Calculated properties

At the PBE level, Li2HfWO6 (space group #5) (remark: without LO-TO splitting) shows a highest zone-center phonon frequency of 764 cm-1.

According to MACE-MPA-0 (machine-learned potential), In3BN4 (space group #156) has a volume of 13.7 Å³/atom.

At the PET-MAD-S 1.6 (machine-learned potential) level, Ca4SnBi (space group #99) shows a volume of 33.2 Å³/atom.

According to PBEsol0, YScGa4N6 (space group #8) has a theoretical smallest direct gap of 4.556 eV.

At the PBE level, Ga2AlAs3 (space group #119) shows a bulk modulus of 63 GPa.

At the RPBE+SOC level, fcc tin (-2.4% uniaxial strain parallel to [111]) shows a density of states within about 0.2 eV of the Fermi level of 0.525 states/eV per atom and a mean Fermi velocity of 14.87 10⁵ m/s.

At the PBE level, LiNbO3-type manganese metastannate shows a largest spin moment on one atom of 4.743 μB.

At the PBEsol level, BaSr2Ti3O9 (space group P-3m1) (remark: without LO-TO splitting) shows a highest zone-center phonon frequency of 796 cm-1.

At the PBEsol level, Ti2VWSi8 (space group #21) shows a formation energy of -0.59 eV/atom.

According to LDA, YNbSe4 (space group #187) (fixed BiNbSe4 cell) has a density of states within about 0.2 eV of the Fermi level of 1.176 states/eV per atom.

At the r²SCAN level, ZrMoN2 (space group #164) (+1% uniaxial strain parallel to [1-100]) shows a density of states within about 0.2 eV of the Fermi level of 0.319 states/eV per atom and a mean Fermi velocity of 3.556 10⁵ m/s.

According to PET-OMAD-S (machine-learned potential), SrAg2Si2 (space group #139) (-1% (001) biaxial strain) has a volume of 19.3 Å³/atom. As measured, unstrained SrAg2Si2 (I4/mmm) has a volume of 20.11 Å³/atom (diffraction).